Simulation summary

- orthorhombic F2 H1 Na1 in Pnnm, Cd<sub>Na</sub>, site fraction 1/8: MACE-MPA-0+D3(BJ) (machine-learned potential) substitution energy 3.13 eV
- trigonal Te6 Zr5 in P-3m1, Sb<sub>Zr</sub> (site 1 of 4), site fraction 1/15: DFT (LDA) DOS within ~0.4 eV of E<sub>F</sub> 0.688 states/eV per atom
- tetragonal Ag1 Ca5 Pd4 in P4/mmm, (110) surface, t<sub>film</sub> = 9.9 Å: DFT-HSE06 (remark: doubtful: it includes the strain energy of another functional's geometry) γ<sub>surf</sub> 0.68 J/m²
- monoclinic Au1 Se3 Sr1 Y1 in P2<sub>1</sub>/m, (010) surface, t<sub>film</sub> = 10.2 Å: DFT-r2SCAN γ<sub>surf</sub> 0.64 J/m²
- orthorhombic Co5 Mn1 Ta4 V2 in Amm2: DFT-PBEsol total magnetic moment per atom 0.11 μB per atom
- tetragonal Au2 Ir1 Mg3 in P4/mmm, (110) surface, t<sub>film</sub> = 6.6 Å: optB86b-vdW (remark: doubtful) DOS within ~0.2 eV of E<sub>F</sub> 0.386 states/eV per atom
- orthorhombic Co1 Cu3 Ni1 in Imm2: DFT-r2SCAN density ρ 9.165 g/cm3, average nearest-neighbour interatomic distance 2.474 Å, mean separation ⟨d⟩ between cobalt and its 12 closest neighbors 2.501 Å, mean separation ⟨d⟩ between nickel and its 12 closest neighbors 2.499 Å
- Mg3 Sr4 Zn2, (110)-oriented film, approximately 8 Å thick, indexed in the ordered unit cell, with Ga on the outermost Zn sites: DFT-HSE06 DOS within ~0.2 eV of E<sub>F</sub> 0.844 states/eV per atom
- rhombohedral Fe2 La1 Si1 in R-3m, (11-20) surface, t<sub>film</sub> = 8.1 Å: r2SCAN+rVV10 vacuum work function 3.69 eV
- monoclinic Al2 Ge1 Mg1 O6 in C2/c: HISS calculated bandgap 5.57 eV
- CaMgCu2P2 in P-3m1: DFT-r2SCAN DOS within ~0.2 eV of E<sub>F</sub> 0.058 states/eV per atom
- monoclinic Hf1 N2 Ti1 Zr1 in Cm: DFT-PBEsol reflectance at 589 nm 50.13 %, n at 589 nm 2.821, n at 193 nm 2.037, extinction coefficient at 193 nm 1.734
- tetragonal Ni4 Ru1 in I4/m: DFT-PBEsol bulk modulus 258 GPa
- tetragonal Al2 Te4 Zn1 in P-42m, Ni<sub>Al</sub>, site fraction 1/8: DFT-HSE06 substitution energy 1.89 eV
- Y2Rh3Cu in R-3m, neutral Y vacancy, 24-atom cell, from the pure elements: r2SCAN+rVV10 ΔE<sub>f</sub> 2.20 eV
- tetragonal Al2 Sc9 Zr1 in P4/mmm, Al<sub>Sc</sub><sup>×</sup> (site 1 of 4), 24-atom supercell: DFT (LDA) DOS within ~0.4 eV of E<sub>F</sub> 1.300 states/eV per atom
- In2Al5P4Sb3 in Cm: r2SCAN+D3(BJ)-ATM calculated width of the largest electronic gap close to E<sub>F</sub> 0.764 eV, calculated energy gap between occupied and unoccupied states 0.764 eV
- Ta2WC3 in I4/mmm, (001) surface, 13.2 Å film: r2SCAN+rVV10+SOC (remark: doubtful: it includes the strain energy of another functional's geometry) γ<sub>surf</sub> 1.69 J/m²
- monoclinic N7 Zr8 in C2/m, S<sub>N</sub> (site 4 of 4), site fraction 1/14: DFT-PBEsol DOS within ~0.4 eV of E<sub>F</sub> 0.362 states/eV per atom
- Au4Sn2Bi3 in C2/m, (001) surface, 8.1 Å film: r2SCAN+SOC vacuum work function 4.30 eV
- trigonal Pt1 Y3 Zn2 in P-3m1, (11-20) surface, t<sub>film</sub> = 9.8 Å: r2SCAN+SOC vacuum work function 3.50 eV
- orthorhombic Ba2 Mn1 S3 in Pnma: mBEEF (remark: not the ground state) highest spin magnetic moment among all atomic sites 4.376 μ_B [experiment: ordered moment 3.38 μB (orthorhombic Pnma, single crystal, for Mn, 4 K, single-crystal neutron diffraction)]
- Sc2Zn in I4/mmm, (100) surface, 6.5 Å film: DFT-HSE06 calculated bandgap 0.00 eV
- Pd2AuIn in P4/mmm: r2SCAN+SOC DOS within ~0.4 eV of E<sub>F</sub> 0.209 states/eV per atom